First-principles data

Task: estimate the GGA-PBE result for fluorite-type strontium dichloride (Fm3̄m) (at 3 GPa).
Answer: cell volume per atom 26.9 Å³ per atom
Experiment gives SrCl2 (Fm-3m) at ambient pressure a volume of 28.30 Å³/atom (diffraction).

Task: estimate the GGA-PBE result for layered lithium cobalt dioxide (R3̄m) (at 5 GPa).
Answer: cell volume per atom 8.0 Å³ per atom
Experiment gives LiCoO2 (R-3m) at ambient pressure a volume of 8.04 Å³/atom (298 K, diffraction).

Q: What does SevenNet-l3i5 (machine-learned potential) give for TiNb₂CN₂ (P6̄m2)?
A: The cell volume per atom is 11.2 Å³ per atom.

Task: estimate the GGA-PBEsol result for cuprite-type disilver oxide.
Answer: cell volume per atom 17.3 Å³ per atom
As measured, it has a volume of 17.50 Å³/atom (diffraction).

Task: estimate the r²SCAN result for B2 AuZn (Pm-3m).
Answer: cell volume per atom 15.6 Å³ per atom
Experimentally, it has a volume of 15.48 Å³/atom (diffraction).

Q: What does r²SCAN give for AlB2-type magnesium diboride (+1.6% uniaxial strain along [0001])?
A: The cell volume per atom is 9.7 Å³ per atom.
Experimentally, unstrained MgB2 (P6/mmm) has a volume of 9.68 Å³/atom (diffraction).

Task: estimate the GGA-PBE result for Ag₂BrCl (P4/mmm).
Answer: cell volume per atom 23.5 Å³ per atom

Q: What does PET-MAD-S 1.6 (machine-learned potential) give for Sc3AlN (Pm-3m)?
A: The cell volume per atom is 17.1 Å³ per atom.

Q: What does PET-OMAD-S (machine-learned potential) give for Hf₂NbCN₂ (P3m1)?
A: The cell volume per atom is 11.4 Å³ per atom.

Q: What does r²SCAN give for copper (Cu) (Fm3̄m)?
A: The cell volume per atom is 11.4 Å³ per atom.
As measured, Cu (Fm-3m) has a volume of 11.79 Å³/atom (293 K, diffraction).

Task: estimate the PET-MAD-S 1.6 (machine-learned potential) result for zinc-blende CdTe (F-43m) (at 8 GPa).
Answer: cell volume per atom 30.4 Å³ per atom
Experimentally, CdTe (F-43m) at ambient pressure has a volume of 34.01 Å³/atom (diffraction).

Q: What does GGA-PBEsol give for ScTi₂B₆ (R3̄m)?
A: The cell volume per atom is 8.8 Å³ per atom.

Q: What does r²SCAN give for fluorite-type LaH2 (Fm-3m) (-1% biaxial strain in the (001) plane)?
A: The cell volume per atom is 15.0 Å³ per atom.
When unstrained LaH2 (Fm-3m) is measured, the volume is 15.00 Å³/atom (diffraction).

Task: estimate the GGA-PBEsol result for face-centered tetragonal indium metal (+2.4% uniaxial strain along [100]).
Answer: cell volume per atom 25.6 Å³ per atom
Experimentally, unstrained In (I4/mmm) has a volume of 25.49 Å³/atom (diffraction).

Task: estimate the GGA-PBEsol result for CaSnN₂ (R3̄m).
Answer: cell volume per atom 18.7 Å³ per atom

Q: What does r²SCAN give for GaBAs₂ (R3m) (+0.8% biaxial strain in the (0001) plane)?
A: The cell volume per atom is 18.4 Å³ per atom.

Task: estimate the PET-MAD-S 1.6 (machine-learned potential) result for hcp zinc metal (P6₃/mmc) (remark: doubtful: it relaxed to a cell whose proportions differ from the given one's by over 8%).
Answer: cell volume per atom 15.1 Å³ per atom
In experiments on it, the volume is 15.21 Å³/atom (diffraction).

Task: estimate the DFT-LDA result for rock-salt scandium(III) nitride (Fm3̄m) (at 6 GPa).
Answer: cell volume per atom 10.6 Å³ per atom
In experiments on ScN (Fm-3m) at ambient pressure, the volume is 11.39 Å³/atom (diffraction).

Q: What does PW91 give for zinc-blende cadmium(II) selenide (-0.8% uniaxial strain along [001])?
A: The cell volume per atom is 29.7 Å³ per atom.
Measurements on unstrained CdSe (P63mc) find a volume of 28.05 Å³/atom (diffraction).

Q: What does GGA-PBE give for GaAlP₂ (P4̄m2)?
A: The cell volume per atom is 21.0 Å³ per atom.

Task: estimate the revPBE result for Zr₃Si (Pm3̄m).
Answer: cell volume per atom 20.3 Å³ per atom

Q: What does GGA-PBEsol give for layered LiRhO₂ (R3̄m) (-0.8% uniaxial strain along [11-20])?
A: The cell volume per atom is 9.3 Å³ per atom.

Task: estimate the GGA-PBEsol result for sulvanite-type copper niobium selenide.
Answer: cell volume per atom 22.0 Å³ per atom

Task: estimate the PET-OMAD-S (machine-learned potential) result for MgCdS₂ (P4̄m2) (+3% biaxial strain in the (001) plane).
Answer: cell volume per atom 23.9 Å³ per atom